PET-OMAD-S (machine-learned potential) gives monoclinic BrF₅Li₆ (#10) (at 6 GPa) a volume of 9.6 Å³/atom.
DFT-PBEsol predicts that zincblende CdS has a volume of 24.8 Å³/atom. Experimentally, it has a volume of 24.81 Å³/atom (diffraction).